tetragonal MgGa<sub>2</sub>O<sub>4</sub> (magnesium gallium oxide) [P4<sub>1</sub>22] (temperature: 300, grain: 50, mass of: Mg, mass: 50.9) was studied in Boltzmann equation in PET-OMat, on a structure that the potential relaxed and DFT didn't, with Mg's mass set to 50.9, where its off-diagonal share of the phonon thermal conductivity at 300 K (BTE, machine-learned force field, mass of one atomic species changed) equals 2.81 %, its MLP-BTE ratio of four-phonon to total scattering for heat-conducting modes at T = 300 K, with the mass of one atomic species altered equals 2.7 %, its phonon mean free path at 50% cumulative lattice thermal conductivity at 300 K (BTE, machine-learning potential, one element's mass changed) equals 189.2 nm, its κ<sub>L</sub> along a at 300 K (MLIP + BTE, one element's mass changed) equals 23.27 W m-1 K-1, its lattice thermal conductivity along the b axis at 300 K from the Boltzmann transport equation using a machine-learning potential with the atomic mass of one element changed equals 23.27 W m-1 K-1 and its c-axis lattice thermal conductivity κ<sub>l</sub> at T = 300 K from Boltzmann transport with a machine-learning force field (MLFF) and a modified mass for one atomic species equals 25.77 W m-1 K-1.

monoclinic Ti<sub>2</sub>O<sub>3</sub> (dititanium trioxide) [C2/c] was studied in r²SCAN+U, where its volume equals 10.8 A^3/atom. As measured, Ti2O3 (R-3c) has a volume of 10.44 Å³/atom (diffraction).

The (312) surface of Ag2ZnIn2S5 [Cm] was studied in r2SCAN, where its specific surface energy equals 0.46 J m-2.

Within r²SCAN+rVV10, the (20-1) surface of Ti2Si2O7 [C2/m] is found to have a specific surface energy of 1.25 J m-2.